DFT results

| crystal | symmetry | theory | result | measured |
|---|---|---|---|---|
| PrFeGe2O7 | P21/c, No. 14 | r2SCAN+U shifted to the HSE06 gap | long-wavelength refractive index 1.90; high-frequency relative permittivity 3.61; n at 589 nm 1.94; birefringence in the long-wavelength limit 0.092; birefringence Δn at 589 nm 0.104; Abbe coefficient 30 | - |
| K2CoS2 | Ibam | r2SCAN+rVV10 shifted to the HSE06 gap | long-wavelength refractive index 1.91; high-frequency relative permittivity 3.66; n at 589 nm 1.98; birefringence in the long-wavelength limit 0.152; birefringence Δn at 589 nm 0.190; Abbe coefficient 19 | - |
| ScNbCo2Sb2 | Pmn21, No. 31 | r2SCAN shifted to the HSE06 gap | long-wavelength refractive index 4.14; high-frequency relative permittivity 17.1; n at 589 nm 5.67; birefringence in the long-wavelength limit 0.035; birefringence Δn at 589 nm 0.096; direct absorption onset at α = 1 μm⁻¹ 1.75 eV | - |
| BaCoO3 | C2, No. 5 | r2SCAN+U shifted to the HSE06 gap | long-wavelength refractive index 2.58; high-frequency relative permittivity 6.67; n at 589 nm 3.05; birefringence in the long-wavelength limit 0.188; birefringence Δn at 589 nm 0.145; direct absorption onset at α = 1 μm⁻¹ 2.33 eV | - |
| K2PdS8O26 | P-1, No. 2 | r2SCAN shifted to the HSE06 gap | long-wavelength refractive index 1.60; high-frequency relative permittivity 2.56; n at 589 nm 1.62; birefringence in the long-wavelength limit 0.067; birefringence Δn at 589 nm 0.077; Abbe coefficient 47 | - |
| Na2Tl2OBr2 | I4/mmm, No. 139 | r2SCAN+rVV10 shifted to the HSE06 gap | long-wavelength refractive index 2.08; high-frequency relative permittivity 4.31; n at 589 nm 2.19; birefringence in the long-wavelength limit 0.080; birefringence Δn at 589 nm 0.118; Abbe coefficient 12 | - |
| CrCoSi | Pnma | r2SCAN shifted to the HSE06 gap | long-wavelength refractive index 5.15; high-frequency relative permittivity 26.6; n at 589 nm 5.18; birefringence in the long-wavelength limit 0.079; birefringence Δn at 589 nm 1.231; direct absorption onset at α = 1 μm⁻¹ 0.90 eV | - |
| Tl2UZrO6 | Fm-3m, No. 225 | r2SCAN shifted to the HSE06 gap | long-wavelength refractive index 2.41; high-frequency relative permittivity 5.79; n at 589 nm 2.58; direct absorption onset at α = 1 μm⁻¹ 2.29 eV; calculated offset of the absorption onset above the band gap 0.22 eV; direct absorption onset at α = 10 μm⁻¹ 2.84 eV | - |
| Tl2PbHfSe4 | C2/c | r2SCAN+rVV10 shifted to the HSE06 gap | long-wavelength refractive index 3.18; high-frequency relative permittivity 10.1; n at 589 nm 3.76; birefringence in the long-wavelength limit 0.094; birefringence Δn at 589 nm 0.187; direct absorption onset at α = 1 μm⁻¹ 2.24 eV | - |
| C14H12ClN3OS | P-1, No. 2 | r2SCAN+rVV10 shifted to the HSE06 gap | long-wavelength refractive index 1.88; high-frequency relative permittivity 3.53; n at 589 nm 1.96; birefringence in the long-wavelength limit 0.538; birefringence Δn at 589 nm 0.636; Abbe coefficient 14 | - |
| HoPS | Pnma | r2SCAN shifted to the HSE06 gap | long-wavelength refractive index 3.27; high-frequency relative permittivity 10.7; n at 589 nm 3.68; birefringence in the long-wavelength limit 0.423; birefringence Δn at 589 nm 0.783; direct absorption onset at α = 1 μm⁻¹ 0.81 eV | - |
| Mg3NiO4 | Cmmm, No. 65 | r2SCAN+U shifted to the HSE06 gap | long-wavelength refractive index 1.78; high-frequency relative permittivity 3.17; n at 589 nm 1.80; birefringence in the long-wavelength limit 0.002; birefringence Δn at 589 nm 0.002; Abbe coefficient 51 | - |
| ZnReF6 | R-3 | r2SCAN shifted to the HSE06 gap | long-wavelength refractive index 1.58; high-frequency relative permittivity 2.51; n at 589 nm 1.60; birefringence in the long-wavelength limit 0.009; birefringence Δn at 589 nm 0.010; Abbe coefficient 58 | - |
| Ba2GeO4 | Pna21, No. 33 | r2SCAN shifted to the HSE06 gap | long-wavelength refractive index 1.83; high-frequency relative permittivity 3.34; n at 589 nm 1.85; birefringence in the long-wavelength limit 0.034; birefringence Δn at 589 nm 0.036; Abbe coefficient 46 | Ba2GeO4 (orthorhombic, Pnma): refractive index 1.87 (at 589 nm, greatest principal value) |
| Sr3ZnON2 | P4/mmm, No. 123 | r2SCAN shifted to the HSE06 gap | long-wavelength refractive index 2.24; high-frequency relative permittivity 5.03; n at 589 nm 2.49; birefringence in the long-wavelength limit 0.428; birefringence Δn at 589 nm 0.733; direct absorption onset at α = 1 μm⁻¹ 2.30 eV | - |
| ZrO2 | C2/m | r2SCAN shifted to the HSE06 gap | long-wavelength refractive index 1.93; high-frequency relative permittivity 3.74; n at 589 nm 1.97; birefringence in the long-wavelength limit 0.059; birefringence Δn at 589 nm 0.064; Abbe coefficient 39 | ZrO2 (phase not stated): refractive index 2.1 (at 633 nm), electronic permittivity 4.8 (from refractive index squared), size of the birefringence 0.07 |
| Tl2CaUSe4 | P2/m | r2SCAN+rVV10 shifted to the HSE06 gap | long-wavelength refractive index 2.54; high-frequency relative permittivity 6.47; n at 589 nm 2.74; birefringence in the long-wavelength limit 0.114; birefringence Δn at 589 nm 0.126; direct absorption onset at α = 1 μm⁻¹ 2.39 eV | - |
| MgAl2O4 | R3m, No. 160 | r2SCAN shifted to the HSE06 gap | long-wavelength refractive index 1.68; high-frequency relative permittivity 2.81; n at 589 nm 1.69; birefringence in the long-wavelength limit 0.000; birefringence Δn at 589 nm 0.000; Abbe coefficient 76 | MgAl2O4 (Fd-3m): electronic permittivity 2.77 (300 K, infrared reflectance); MgAl2O4 (spinel, Fd-3m): refractive index 1.718 (isotropic) |
| BaSn2O3 | C2/c, No. 15 | r2SCAN shifted to the HSE06 gap | long-wavelength refractive index 2.30; high-frequency relative permittivity 5.31; n at 589 nm 2.66; birefringence in the long-wavelength limit 0.146; birefringence Δn at 589 nm 0.271; direct absorption onset at α = 1 μm⁻¹ 2.19 eV | - |
| RbCuBr6 | P-1 | r2SCAN+rVV10 shifted to the HSE06 gap | long-wavelength refractive index 3.16; high-frequency relative permittivity 9.96; n at 589 nm 2.38; birefringence in the long-wavelength limit 2.470; birefringence Δn at 589 nm 1.345; direct absorption onset at α = 1 μm⁻¹ 0.94 eV | - |
| CsK2HgCl5 | Immm, No. 71 | r2SCAN+rVV10 shifted to the HSE06 gap | long-wavelength refractive index 1.71; high-frequency relative permittivity 2.93; n at 589 nm 1.75; birefringence in the long-wavelength limit 0.053; birefringence Δn at 589 nm 0.063; Abbe coefficient 26 | - |
| RbCu2I3 | Pnma, No. 62 | r2SCAN+rVV10 shifted to the HSE06 gap | long-wavelength refractive index 2.05; high-frequency relative permittivity 4.22; n at 589 nm 2.13; birefringence in the long-wavelength limit 0.076; birefringence Δn at 589 nm 0.094; Abbe coefficient 19 | - |
| Hg3VS2F6 | C2/m | r2SCAN+U+rVV10 shifted to the HSE06 gap | long-wavelength refractive index 1.98; high-frequency relative permittivity 3.92; n at 589 nm 2.03; birefringence in the long-wavelength limit 0.177; birefringence Δn at 589 nm 0.196; Abbe coefficient 28 | - |
| Na3CrF6 | P21/c | r2SCAN+U shifted to the HSE06 gap | long-wavelength refractive index 1.42; high-frequency relative permittivity 2.01; n at 589 nm 1.43; birefringence in the long-wavelength limit 0.004; birefringence Δn at 589 nm 0.004; Abbe coefficient 77 | - |